Computed values

According to PBEsol, ordered MgS<sub>0.2</sub>Te<sub>0.8</sub> in R3m, rhombohedral has a hole eff. mass (directional harmonic avg.) of 0.473 m₀. According to PET-MAD-S 1.6 (machine-learned potential), ordered Si<sub>0.5</sub>Ge<sub>0.5</sub> in Pmma, orthorhombic has a min. optical phonon freq. at Γ (imag. as negative) of 111.1 cm-1. At the PET-OMat-S (machine-learned potential) level, Pb2HfZrO6 in P4mm (-1% biaxial strain in the (100) plane) shows a V/N of 15 A^3/atom. According to MACE-MPA-0+D3(BJ) (machine-learned potential), HfGeSi2O8 in C2 has a bulk elastic modulus of 16 GPa. According to PBEsol, ordered Ge<sub>0.5</sub>Si<sub>2.5</sub>N<sub>4</sub> in R-3m, rhombohedral (under biaxial strain of -2% in the (0001) plane) has a V/N of 8 A^3/atom. According to r2SCAN, NbTaS<sub>5</sub> in P2<sub>1</sub>/m, monoclinic has a V/N of 29 A^3/atom. According to r²SCAN+D3(BJ), TeBr<sub>2</sub> in P4<sub>2</sub>/mnm, tetragonal (at 4 GPa) has a V/N of 34 A^3/atom. According to PBEsol, GaSbSeTe2 in Imm2 (+1.5% uniaxial strain along [001], other dimensions held) has an average nearest-neighbor distance ⟨d<sub>NN</sub>⟩ of 2.901 Å, a shortest bond length from Ga to its first coordination sphere of 2.813 Å and a largest Ga–ligand distance in the first coordination shell of 3.003 Å. At the PBE level, Cu<sub>2</sub>YPS<sub>2</sub> in I4/mmm, tetragonal shows a near-Fermi-level density of states (DOS, window half-width ≈ 0.2 eV) of 0.857 states/eV per atom. At the LDA level, CrTaAs2Cl2 in P-6m2 shows a near-Fermi-level density of states (DOS, window half-width ≈ 0.4 eV) of 0.393 states/eV per atom. At the PBE level, CuPt-ordered GaP<sub>0.5</sub>As<sub>0.5</sub> (+1.5% [0001] uniaxial strain) shows a unit cell dimension a of 3.967 Å, a lattice parameter c of 19.79 Å, a ρ of 4.532 g/cm³, an average nearest-neighbor distance ⟨d<sub>NN</sub>⟩ of 2.423 Å, a shortest bond length from P to its first coordination sphere of 2.406 Å and a largest P–ligand distance in the first coordination shell of 2.422 Å. At the PBEsol level, ordered Mg<sub>0.75</sub>Cd<sub>0.25</sub>O in Pm-3m, cubic (at 3 GPa) shows a static dielectric constant of 17. At the rigid-ion Morse (force field) level, ZnCoO<sub>2</sub> in P3m1, trigonal (under biaxial strain of -2% in the (0001) plane) (remark: not the ground state) shows a V/N of 12 A^3/atom. At the optB88-vdW level, Al<sub>2</sub>NiTa in I4/mmm, tetragonal (at 6 GPa) shows a V/N of 14 A^3/atom. At the PBEsol level, HfSiC2 in P3m1 shows a V/N of 13 A^3/atom. At the PBE level, Ag<sub>3</sub>LiCl<sub>4</sub> in C2/m, monoclinic shows a min. optical phonon freq. at Γ (imag. as negative) of 39.03 cm-1. According to MACE-MPA-0+D3(BJ) (machine-learned potential), SnNa<sub>4</sub>O<sub>3</sub> in Cc, monoclinic (under biaxial strain of -1.6% in the (100) plane) has an energy difference ΔE with respect to the unstrained lattice of 2.007 meV/atom and a mean in-plane stress (negative in compression) of -1.260 GPa. According to PET-OMat-S (machine-learned potential), Y<sub>2</sub>SbBi in R-3m, rhombohedral has an enthalpy of formation of -1.0 eV per atom. According to PET-OMat-S (machine-learned potential), FeAgO<sub>2</sub> in R-3m, rhombohedral (+1.5% [1-100] uniaxial strain) has a V/N of 12 A^3/atom. Experimentally, unstrained FeAgO2 (R-3m) has a volume of 12.39 Å³/atom (diffraction). According to PBE, Ga<sub>2</sub>Ge<sub>2</sub>O<sub>7</sub> in Fd-3m, cubic (remark: without LO-TO splitting) has a maximum zone-center phonon frequency (no LO-TO splitting) of 830 cm-1. According to PBE, ZrBaS<sub>3</sub> in P6<sub>3</sub>/mmc, hexagonal has an enthalpy of formation of -1.8 eV per atom. According to HSE06, half-Heusler BiNiLu ((001)-plane biaxial strain: -1.5%, cell clamped out of plane) has a calculated minimum direct band gap of 1.232 eV. According to SevenNet-l3i5 (machine-learned potential), Sr2ZrPbO6 in Pmm2 has a V/N of 15 A^3/atom. According to rVV10, WSeTe in Cm, monoclinic has a unit cell dimension a of 28.29 Å, a unit cell dimension b of 3.472 Å, a lattice parameter c of 6.005 Å, a ρ of 8.989 g/cm³, an average nearest-neighbor distance ⟨d<sub>NN</sub>⟩ of 2.639 Å and a conventional unit cell angle β of 102.0 deg.